* Hf2Nb2CN2 (C2), B substituting for C, 1 in 5: HSE06 average DOS within approximately ±0.4 eV of the Fermi level 0.325 states/eV per atom
* tetragonal CoIn2 (I4/mcm), (101) face, 8.4 Å film: PBEsol (remark: doubtful: the cells may differ in a second way, such as a distortion that only some of them made, so their differences needn't come from the stated change) surface energy per unit area 1.0 J/m²
* orthorhombic AgCuIn4 (Cccm): r2SCAN average DOS within approximately ±0.4 eV of the Fermi level 0.337 states/eV per atom
* triclinic H2CuFe2As2O10 (P-1), neutral native copper interstitial (Cu_i), 34-atom cell: PBEsol (remark: not the ground state; doubtful) total spin moment per cell 19 μ_B, largest single-site spin moment (m_max) 3.800 μ_B
* Hf3WO8 (P2), neutral O vacancy (site 1 of 4), 24-atom cell, from the pure elements: HSE06 (remark: doubtful: it includes the strain energy of another functional's geometry) energy of formation 5.3 eV
* β′-TaRu: r2SCAN V/N 16 Å³/atom; vs measured: volume = 15.79 Å³/atom (diffraction)
* tetragonal Rh3BSn (I4/mcm), gallium-for-tin substitution (GaSn), 1 in 6: HSE06 energy of substitution 0.0 eV
* tetragonal VIr6Rh (P4/mmm), neutral vanadium-on-iridium antisite (next to 8 Ir, 2 Rh and 2 V), 32-atom cell: r2SCAN average outward breathing displacement of the defect's nearest neighbours -0.020 Å, maximum displacement of a host atom from its unrelaxed position 0.062 Å
* rhombohedral BaSrNCl (R3m), lanthanum-for-strontium substitution (LaSr), 1 in 7: HSE06 calculated max. energy gap near EF 2.327 eV, calculated occupied-unoccupied gap 0.000 eV
* tetragonal SrMg2Y (P4/mmm), (110) face, 11.1 Å film: optB88-vdW (remark: doubtful: it includes the strain energy of another functional's geometry) surface energy per unit area 0.8 J/m²
* LiCaBi (Pnma), (100) surface, 11.5 Å film: HSE06 (remark: doubtful: the cell's symmetry or starting geometry may have kept it from a lower structure) valence band maximum below the vacuum level 3.7 eV
* hexagonal MoGe2 (P6_222), (0001) face, 9.0 Å film: PET-OMat-S (machine-learned potential) surface energy per unit area 1.1 J/m²
* Ti3Ta (Imm2), (100) surface, 7.0 Å film: PET-OMAD-S (machine-learned potential) surface energy per unit area 2.1 J/m²
* HfZr2Ti5N8 (R3m): PET-OMat-S (machine-learned potential) Hill-averaged shear modulus GH 143.6 GPa, Hill Young's modulus EH 362.3 GPa, second-order elastic constant C11 428.8 GPa, second-order elastic constant C12 147.4 GPa, second-order elastic constant C13 176.3 GPa, second-order elastic constant C33 419.9 GPa
* Ba3Pd7Ag2 (C2/m), Zn substituting for Ag, 1 in 6: BLYP (remark: doubtful: it includes the strain energy of another functional's geometry) energy of substitution -0.6 eV
* triclinic MgPb3Sn2Te6 (P-1), neutral tin-on-tellurium antisite (SnTe) (next to 2 Mg, 3 Pb and 1 Sn), 36-atom cell: r2SCAN average outward breathing displacement of the defect's nearest neighbours -0.087 Å, maximum displacement of a host atom from its unrelaxed position 0.400 Å
* tetragonal RbMgBi (P4/nmm): r2SCAN calculated band gap Eg 0.8 eV
* tetragonal MnFe2Co3 (P4/mmm), (110) face, 8.0 Å film: HSE06 electron work function 4.3 eV
* monoclinic BaScCuTe3 (P2_1/m): r2SCAN unit cell dimension a 9.142 Å, lattice parameter b 4.325 Å, c-axis lattice parameter 9.762 Å
* triclinic CdAlCl4 (P-1), 2D slab, 2 layers: sX-LDA E_vac − E_CBM 3.6 eV
* Zr4VC2N3 (Imm2), neutral N vacancy (site 1 of 3), 30-atom cell, from the pure elements: r2SCAN energy of formation 2.7 eV
* trigonal NbMo3Se6Te2 (P3m1), neutral selenium-site vacancy (VSe) (site 3 of 6), 36-atom cell, from the pure elements: r2SCAN (remark: doubtful: it includes the strain energy of another functional's geometry) energy of formation 3.1 eV
* trigonal HfTi4Se5Te5 (P3m1): r2SCAN+D3(BJ) unit cell dimension a 3.692 Å, c-axis lattice parameter 32.00 Å
* cubic Ba4Sb3 (I-43d), cesium-for-barium substitution (CsBa), 1 in 16: PBEsol average DOS within approximately ±0.4 eV of the Fermi level 0.937 states/eV per atom
* rhombohedral ordered In0.5Ga0.5As (R-3m), thallium-for-gallium substitution (TlGa), 1 in 7: r2SCAN energy of substitution 0.6 eV
* tetragonal Ta3Mn (P4/mmm): HSE06 (remark: doubtful: it includes the strain energy of another functional's geometry) ΔHf 0.2 eV/atom
* ZnWN2 (P63/mmc), (11-20) surface, 7.2 Å film: r2SCAN valence band maximum below the vacuum level 4.0 eV
* rhombohedral NaAgC2N2 (R-3m), cadmium-for-silver substitution (CdAg), 1 in 4: r2SCAN unit cell dimension a 3.553 Å, c-axis lattice parameter 27.50 Å, mean dopant-site bond length (CN = 2) 2.054 Å, relative variation of the volume per atom -2.999 %
* V2Pd (P4/nmm): r2SCAN second-order elastic constant C33 241.5 GPa, second-order elastic constant C44 46.76 GPa, Poisson's ratio (Hill) 0.374, longitudinal wave velocity of the polycrystalline aggregate 5.601 km/s, vt (polycrystal) 2.514 km/s, Debye temperature from elastic constants 351.9 K
* hexagonal ordered MoS0.5Te1.5 (P-6m2), neutral molybdenum-on-tellurium antisite (MoTe) (site 1 of 3), 48-atom cell: r2SCAN+rVV10 average outward breathing displacement of the defect's nearest neighbours -0.053 Å, maximum displacement of a host atom from its unrelaxed position 0.100 Å
* GaTeSiAs (P3m1), sheet, 2 layers: HSE06+D3 (remark: doubtful) E_vac − E_CBM 4.3 eV
* trigonal CrHfAs2 (P-3m1), zirconium-for-hafnium substitution (ZrHf), 1 in 8: r2SCAN average DOS within approximately ±0.4 eV of the Fermi level 0.418 states/eV per atom, total spin moment per cell 0.001 μ_B, largest single-site spin moment (m_max) 3.175 μ_B